According to PBEsol, alpha-O2Te has a volume of 14.6 Å^3/atom. When O2Te (P41212) is measured, the volume is 14.70 Å³/atom (diffraction).